Simulation summary

crystal & space group & system & functional & remark & result & observed \\
\hline
CdHgTe₂ (cadmium mercury telluride) & P4̄m2 & - & PET-MAD-S 1.6 (machine-learned potential) & - & shear modulus (VRH average) 9.24 GPa; Hill-averaged Young's modulus 25.64 GPa; mixing enthalpy with respect to F4̄3m CdTe and F4̄3m HgTe 0.950 meV/atom; Voigt-Reuss-Hill Poisson ratio ν_VRH 0.388; polycrystalline longitudinal sound velocity 2.749 km s⁻¹; polycrystalline shear wave velocity 1.177 km s⁻¹ & - \\
SrPd₂As₂ (strontium palladium arsenide) & P4/nmm & (100) facet, 9.0 Å thick film & WC & - & electronic DOS in a window of about ±0.2 eV centered on the Fermi energy 0.544 states/eV per atom & - \\
HfZrO4 & Cmmm & (010) surface, 10.4 Å film & DFT-LDA & doubtful: it includes the strain energy of another functional's geometry & surface energy γ 1.35 J/m2 & - \\
Ti₂GeSi₃ & C2 & - & GGA-PBEsol & - & formation energy from the elements -0.62 eV atom⁻¹ & - \\
SnSi₃ (tin silicide) & Pmma & (100) facet, slab thickness 8.0 Å, H-passivated & GGA-PBE & - & excess energy per unit surface area vs. the bulk and free H₂ molecules 0.104 J/m2 & - \\
InAlO₃ (indium aluminum oxide) & Cm & - & PBE+D3(BJ) & doubtful & reciprocal of the direction-averaged inverse hole effective mass 3.143 m₀ & - \\
AlSb (aluminum antimonide) & - & (110) facet, 8.7 Å thick film & GGA-PBE & - & computed direct band gap 1.293 eV & bulk AlSb (zincblende, F-43m): smallest direct gap 2.22 eV \\
Ga₅InN₆ (gallium indium nitride) & P3m1 & neutral vacant nitrogen site (site 2 of 6), supercell size: 48 atoms, reference: pure elements & GGA-PBE & - & E_f 0.99 eV & - \\
WSSe & P3̄m1 & atomically thin sheet, 1-layer & DFT-LDA & - & computed direct band gap 1.712 eV & WSSe (alloy, P63/mmc): optical gap 1.77 eV (1 layer, micro-photoluminescence peak) \\
Pt5S2Se8 & P-3m1 & neutral Se-on-S antisite, 45-atom cell, from the pure elements & r2SCAN+rVV10 & doubtful: it includes the strain energy of another functional's geometry & E_f 0.08 eV & - \\
Ga₃AsSb₂ & P3m1 & neutral vacant antimony site (site 1 of 2), supercell size: 24 atoms, reference: pure elements & GGA-PBEsol & - & E_f 2.56 eV & - \\
(112̄0)-oriented CoNiGe₂Si₂ surface & R3m & 5.8 Å thick film & GGA-PBEsol & - & electronic DOS in a window of about ±0.2 eV centered on the Fermi energy 0.656 states/eV per atom & - \\
InAl₅N₆ (indium aluminum nitride) & Pm & - & DFT-LDA & doubtful: it includes the strain energy of another functional's geometry & formation energy from the elements -1.37 eV atom⁻¹ & - \\
Cr & Im-3m & (111) surface, 6.5 Å film & GGA-PBEsol & - & surface energy γ 4.01 J/m2 & Cr (Im-3m): mean surface energy 2.3 J/m² (at the melting point) \\
zinc-blende GaSb & F-43m & - & GGA-PBE & - & computed electronic band gap 0.17 eV & band gap 0.67 eV (direct) \\
MnPtAs (manganese platinum arsenide) & F4̄3m & (110) facet, 6.3 Å thick film & GGA-PBE & - & computed electronic band gap 0.00 eV & - \\
SiC & Imm2 & indium-on-silicon substitution (site 2 of 3), on 1 of 15 sublattice sites & GGA-PBE & - & energy of substitution 2.24 eV & - \\
RbCdF₃ (rubidium cadmium fluoride) & Pm3̄m & - & GGA-PBE & - & unit cell dimension a 4.503 Å; theoretical density 4.636 g/cm3; average nearest-neighbor distance 2.438 Å; mean bond length at the Cd site for 6-fold coordination 2.251 Å & a = 4.399 Å (cubic perovskite), density 4.971 g/cm³ (perovskite (cubic), 298 K, X-ray) \\
(001)-oriented scheelite-type NaReO₄ surface & - & 5.8 Å thick film & optB88-vdW & - & computed electronic band gap 3.76 eV & - \\
La₂AgCuSe₄ (lanthanum silver copper selenide) & Pma2 & - & GGA-PBEsol & - & effective mass of electrons 0.35 m₀ & - \\
MgZnCdO3 & Cm & - & GGA-PBE & - & volume per atom 13.7 Å^3/atom & - \\
SrCaSi₄ (strontium calcium silicide) & P2/c & - & PBE+D3(BJ) & doubtful: it includes the strain energy of another functional's geometry & formation energy from the elements -0.42 eV atom⁻¹ & - \\
Mg-Au compound Mg₃Au & P6₃/mmc & (0001) facet, 12.9 Å thick film & LDA+SOC & doubtful: it includes the strain energy of another functional's geometry & surface energy γ 1.01 J/m2 & - \\
InGaN2 & R3m & (11-20) surface, 6.8 Å film & HSE06@PBE & - & computed electronic band gap 1.65 eV & In0.5Ga0.5N (alloy, wurtzite, P63mc): band gap 1.75 eV (film, 295 K, optical absorption) \\
K₂Li₈TaNbO₁₀ & P1 & - & GGA-PBEsol & - & mean bond length at the Ta site for 5-fold coordination 1.970 Å & - \\
BN & Fmm2 & atomically thin sheet, 4-layer slab & HSE06@PBE & - & ionisation energy 6.50 eV & - \\
CuPt-ordered Ga2PAs & R3m & neutral As interstitial, 28-atom cell, from the pure elements & GGA-PBE & - & E_f 3.37 eV & - \\
PtNiGe₂ (platinum nickel germanide) & P2₁/c & - & GGA-PBEsol & - & unit cell dimension a 7.104 Å; b 5.934 Å; unit cell dimension c 5.554 Å; theoretical density 11.32 g/cm3; average nearest-neighbor distance 2.386 Å; conventional-cell β 90.06 degrees & - \\
AgAuCd₂Sb₂ (silver gold cadmium antimonide) & P4̄m2 & - & GGA-PBE & - & volume per atom 24.9 Å^3/atom & - \\
ZrTiN₂ (zirconium titanium nitride) & Pm & - & PW91 & - & electronic DOS in a window of about ±0.4 eV centered on the Fermi energy 0.412 states/eV per atom & - \\
SnSi₃C₄ & P3m1 & - & GGA-PBEsol & - & volume per atom 11.7 Å^3/atom & - \\
cubic Ag2O & Pn-3m & (111) surface, 10.9 Å film & GGA-PBEsol & - & average nearest-neighbor distance 2.045 Å; height difference between the highest and lowest nuclei in the film 9.504 Å; shortest interatomic distance d_min 2.018 Å & - \\